Computed values

Task: estimate the HSE06+D3(BJ) result for Pt$_2$HfS$_6$ (R$\bar{3}$).
Answer: computed electronic band gap 2.0 eV

Task: estimate the PBEsol result for Al$_2$NP (R3m) (P = 5 GPa).
Answer: volume per atom 14 A^3/atom

Q: What does MACE-MPA-0 (machine-learned potential) give for TaHf$_3$CN$_3$ (P4/mmm) (remark: without LO-TO splitting)?
A: The ω$_{max}$(Γ) is 581 cm⁻¹.

Task: estimate the MACE-MPA-0 (machine-learned potential) result for ordered CuS₀.₂₅Se₀.₂₅Te₀.₅ (P3m1).
Answer: Hill shear modulus 11.90 GPa, isotropic Young's modulus in the Voigt–Reuss–Hill (VRH) scheme 33.31 GPa, C$_{11}$ 66.33 GPa, C$_{12}$ 47.57 GPa, C$_{13}$ 47.10 GPa and C$_{33}$ 83.91 GPa

Q: What does LDA give for MoScB$_2$ (Amm2)?
A: The volume per atom is 11 A^3/atom.

Q: What does HSE06 give for WTiAl10 (P312)?
A: The wavenumber of the lowest-lying optical phonon at the Brillouin zone centre (negative if imaginary) is 129.4 cm⁻¹.

Task: estimate the PBEsol result for YLaCd$_4$ (F$\bar{4}$3m).
Answer: computed electronic band gap 0.0 eV

Task: estimate the r2SCAN result for RhV$_4$ (C2/m).
Answer: a 11.99 angstrom, cell length b 4.161 angstrom, lattice parameter c 2.670 angstrom, D$_{calc}$ 7.702 g/cm³, mean nearest-neighbor separation 2.497 angstrom and interaxial angle β in the conventional cell 97.22 deg

Q: What does HSE06 give for Ga$_4$InP$_5$ (I$\bar{4}$m2)?
A: The volume per atom is 21 A^3/atom.

Task: estimate the HSE06 result for AgCsS (P$\bar{6}$m2) (in the unit cell of RbAgS).
Answer: computed lowest direct band-gap energy E$_{dir}$ 1.836 eV

Task: estimate the PBEsol result for rhombohedral Cd4 S1 Se1 Te2 (R3m, no. 160) (at 3 gigapascals).
Answer: wavenumber of the lowest-lying optical phonon at the Brillouin zone centre (negative if imaginary) 47.32 cm⁻¹

Q: What does WC give for La2S2Se (Immm)?
A: The formation energy per atom is -2.1 eV atom⁻¹.

Task: estimate the r2SCAN result for AgBTe2 (C2/m).
Answer: D$_{calc}$ 6.232 g/cm³, mean nearest-neighbor separation 2.262 angstrom, a 11.48 angstrom, cell length b 8.218 angstrom, lattice parameter c 4.309 angstrom and interaxial angle β in the conventional cell 101.5 deg

Task: estimate the PBEsol+DMFT result for InNiAu$_2$ (I$\bar{4}$m2) (in the unit cell of Au$_2$AgIn).
Answer: largest paramagnetic-state d-shell local moment at long times 0.339 μ_B, largest equal-time local magnetic moment of any d shell 1.001 μ_B and mass enhancement m*/m 1.934

Q: What does vdW-DF-C09 give for Bi$_2$CuSr$_2$Li (P$\bar{6}$m2) (remark: doubtful: it includes the strain energy of another functional's geometry)?
A: The formation energy per atom is -0.7 eV atom⁻¹.

Q: What does r2SCAN give for SiGe$_7$ (Pmm2)?
A: The wavenumber of the lowest-lying optical phonon at the Brillouin zone centre (negative if imaginary) is 80.49 cm⁻¹, the directionally averaged lattice thermal conductivity κ$_L$ at room temperature is 44.93 W/(m·K) and the isotopically pure lattice thermal conductivity κ$_{pure}$ at room temperature, averaged over x, y and z is 50.72 W/(m·K).

Task: estimate the r²SCAN+D3(BJ)+SOC result for ZnMg$_7$ (Fm$\bar{3}$m).
Answer: formation energy per atom 0.0 eV atom⁻¹

Q: What does PBEsol give for RbLiCdSe2 (I-4m2) (on the lattice of RbLiCdS2)?
A: The wavenumber of the lowest-lying optical phonon at the Brillouin zone centre (negative if imaginary) is 72.93 cm⁻¹.

Q: What does PBEsol give for ScOF (Pnma) (remark: without LO-TO splitting)?
A: The ω$_{max}$(Γ) is 638 cm⁻¹.

Task: estimate the HISS result for TaLi$_3$O$_4$ (C2/m).
Answer: computed lowest direct band-gap energy E$_{dir}$ 5.273 eV
Experimentally, TaLi3O4 (alloy, Fm-3m) has a smallest direct gap of 4.95 eV (diffuse reflectance).

Task: estimate the r2SCAN result for BaCaLi2P2 (P-3m1).
Answer: formation energy per atom -1.2 eV atom⁻¹

Task: estimate the optB88-vdW result for Al$_2$RhNi (P3m1) (in the unit cell of NiCuAl$_2$).
Answer: DOS within ~0.2 eV of E$_F$ 0.599 states/eV per atom and mean Fermi velocity ⟨v$_F$⟩ 4.050 10⁵ m/s

Task: estimate the PET-OMAD-S (machine-learned potential) result for BaAs3 (C2/m) (remark: without LO-TO splitting).
Answer: ω$_{max}$(Γ) 240 cm⁻¹

Task: estimate the LDA result for Cd$_2$ZnSe$_3$ (P3m1) (under uniaxial strain of -2% in the [0001] direction).
Answer: strain energy E$_s$ 2.428 meV per atom and σ (uniaxial, tension positive) -1.499 GPa

Task: estimate the HSE06 result for Ag4Cu4Bi3Sb (P-43m).
Answer: computed electronic band gap 0.0 eV

Task: estimate the PBEsol result for Mo$_4$TaN$_5$ (Amm2).
Answer: DOS within ~0.2 eV of E$_F$ 0.473 states/eV per atom, Hill shear modulus 192.3 GPa, isotropic Young's modulus in the Voigt–Reuss–Hill (VRH) scheme 492.4 GPa, polycrystalline Poisson's ratio ν (Hill average) 0.280, speed of sound (longitudinal, polycrystalline) 7.749 km s⁻¹ and shear sound speed (polycrystalline) 4.281 km s⁻¹

Task: estimate the PBEsol result for In$_3$Al$_2$P$_4$Sb (R3m) (remark: without LO-TO splitting).
Answer: ω$_{max}$(Γ) 415 cm⁻¹

Q: What does LDA give for Sn3Si4C3 (Cm)?
A: The DOS within ~0.4 eV of E$_F$ is 0.169 states/eV per atom.

Q: What does r2SCAN give for SnLa$_2$SrO$_6$ (R$\bar{3}$) (-4.5% uniaxial deformation along [11$\bar{2}$0], cell otherwise fixed)?
A: The mean nearest-neighbor separation is 2.134 angstrom, the shortest center-to-vertex distance in the Sr coordination polyhedron is 2.373 angstrom and the distance from strontium to the furthest atom in its first coordination sphere is 2.430 angstrom.

Q: What does rVV10 give for ZrTe$_2$S (P2$_1$/m)?
A: The volume per atom is 27 A^3/atom.

Task: estimate the PBEsol result for Bi$_2$In$_3$Y$_3$O$_{14}$ (C2).
Answer: volume per atom 13 A^3/atom

Q: What does GW (G0W0 from r²SCAN) give for Zn$_3$HgMg$_2$Se$_6$ (P3m1)?
A: The computed electronic band gap is 1.5 eV.